First-principles data

At the PBEsol level, Sn$_{3}$HfO$_{8}$ in C2/m (+2.4% biaxial strain in the (001) plane) shows a volume of 12.5 Å³ per atom.
At the LDA level, In3AlN4 in P3m1 shows a volume of 14.1 Å³ per atom.
According to PBEsol, half-Heusler SnAuMg in F$\bar{4}$3m (-1.2% uniaxial strain along [110]) has a volume of 21.9 Å³ per atom. When unstrained SnAuMg (F-43m) is measured, the volume is 21.95 Å³/atom (diffraction).
According to PET-OMat-S+D3(BJ) (machine-learned potential), Ca$_{2}$NH (dicalcium nitride hydride) in P$\bar{3}$m1 (-3% uniaxial strain along [0001]) has a volume of 15.2 Å³ per atom. When unstrained Ca2NH (Fd-3m) is measured, the volume is 16.28 Å³/atom (293 K, diffraction).
At the SevenNet-0 (machine-learned potential) level, LuF$_{3}$ (lutetium(III) fluoride) in P$\bar{3}$m1 (-1.2% uniaxial strain along [0001]) shows a volume of 13.6 Å³ per atom.
At the optB88-vdW level, Ti$_{2}$CS$_{2}$ in I4/mmm (+0.5% biaxial strain in the (001) plane) shows a volume of 17.8 Å³ per atom.
According to PBEsol, Pd$_{2}$LaGe$_{2}$ in I4/mmm (at 6 GPa) has a volume of 18.2 Å³ per atom.
According to rigid-ion Morse (force field), Ti$_{3}$SrBa$_{2}$O$_{9}$ in P3m1 (+1.5% biaxial strain in the (001) plane) (remark: doubtful) has a volume of 12.9 Å³ per atom.
At the MACE-MPA-0 (machine-learned potential) level, Ba2SbVO6 in Pm shows a volume of 18.8 Å³ per atom.
At the rev-vdW-DF2 level, Sn$_{2}$Ti$_{2}$S$_{5}$Se$_{3}$ in Pm (-0.8% uniaxial strain along [100]) shows a volume of 22.2 Å³ per atom.
At the PBEsol level, SnGeSi$_{2}$O$_{8}$ in P1 (+2.4% biaxial strain in the (001) plane) shows a volume of 16.1 Å³ per atom.
At the PBEsol level, Hf3SiO8 in Cmmm shows a volume of 9.9 Å³ per atom.
According to PBEsol, ZnSnTe$_{2}$ in R$\bar{3}$m has a volume of 26.5 Å³ per atom.
According to PET-OMat-S (machine-learned potential), MgTe in P63mc has a volume of 34.5 Å³ per atom.
According to CHGNet 0.3.0 (machine-learned potential), Ti$_{4}$CN$_{3}$ in Cmmm (-2% biaxial strain in the (001) plane) has a volume of 9.5 Å³ per atom.
At the r2SCAN level, HfSnO$_{4}$ in P$\bar{4}$2$_{1}$m shows a volume of 12.3 Å³ per atom.
According to SevenNet-0 (machine-learned potential), SnSi$_{2}$ in P6/mmm (remark: doubtful: it relaxed to a cell whose proportions differ from the given one's by over 8%) has a volume of 21.3 Å³ per atom.
At the r2SCAN level, Ru$_{3}$MoZr$_{2}$Si$_{3}$ in Amm2 (-1% uniaxial strain along [100]) shows a volume of 15.2 Å³ per atom.
At the PET-OMat-S (machine-learned potential) level, BiFeO$_{3}$ (bismuth iron oxide) in R3m (at 2.5 GPa) shows a volume of 13.1 Å³ per atom. Experiment gives BiFeO3 (R3c) at ambient pressure a volume of 12.48 Å³/atom (diffraction).
At the SevenNet-l3i5+D3(BJ) (machine-learned potential) level, Ta$_{2}$Zn$_{4}$O$_{9}$ in P$\bar{3}$c1 (+1% biaxial strain in the (10-10) plane) shows a volume of 11.3 Å³ per atom.
At the PET-OMAD-S+D3(BJ) (machine-learned potential) level, AlGaAs$_{2}$ in P3m1 shows a volume of 22.1 Å³ per atom.
According to PBEsol, Sc2Al3B3N8 in Pm has a volume of 9.4 Å³ per atom.
At the SevenNet-l3i5 (machine-learned potential) level, HfZr$_{4}$O$_{10}$ in R$\bar{3}$m (at 12 GPa) shows a volume of 10.8 Å³ per atom.
At the PET-OMat-S (machine-learned potential) level, fluorite zirconium oxide (at 3 GPa) shows a volume of 11.0 Å³ per atom. Experiment gives ZrO2 (Fm-3m) at ambient pressure a volume of 10.99 Å³/atom (diffraction).